formula  space group  system  method  theoretical band gap [eV]  experimental value
Fe₃Pd  Pmmn, no. 59  -  hybrid DFT (HSE06)  0.00  -
K2TeBr4I2  C2/m  -3% biaxial strain in the (010) plane  revTPSS  1.93  -
NaLiZnTe₂  P3m1, no. 156  +1.5% equibiaxial strain in (0001)  hybrid DFT (HSE06)  1.67  -
MgAg2SnTe4  Aem2  -  DFT-PBEsol  0.00  -
BeHgCdS₃  Imm2, no. 44  -  rSCAN  1.32  -
rock-salt PbTe  Fm-3m  +3.6% shear strain between [110] and [001]  hybrid DFT (HSE06)  0.91  unstrained PbTe (rock salt, Fm-3m): band gap = 0.32 eV (300 K, earlier experiment)
VAsSiO  Pmma, no. 51  using the CrAsSiO cell parameters  DFT (LDA)  0.00  -
Ag₂MnSeO₆  R3, no. 146  uud spin arrangement  hybrid DFT (HSE06)  1.77  -
TlSe-type InTe  -  under uniaxial strain of +2.4% in the [001] direction  HISS  0.43  unstrained InTe (I4/mcm): band gap = 0.22 eV (polycrystal, optical absorption)
2H-SrNiO₃  -  under uniaxial strain of +1.5% in the [11̄00] direction  HISS  3.75  -
CsKNa2Zn4P4  I4mm  -  hybrid DFT (HSE06)  1.15  -
Rb₃MnO₄  I4̄2m, no. 121  -  DD-r2SCANH  5.69  -